{"compound": "L12 Fe3Ga", "lab value": "volume = 12.67 Å³/atom (diffraction)", "method": "GGA-PBEsol", "mean atomic volume [Å3/atom]": 12}
{"compound": "Hf2TiS6", "space_group": "C2/m", "method": "MACE-MPA-0+D3(BJ) (machine-learned potential)", "mean atomic volume [Å3/atom]": 21}
{"compound": "GaAlGeO5", "space_group": "Pc", "method": "r²SCAN", "mean atomic volume [Å3/atom]": 12}
{"compound": "W2MoSi5Ge", "space_group": "C2", "method": "PET-MAD-S 1.6 (machine-learned potential)", "mean atomic volume [Å3/atom]": 14}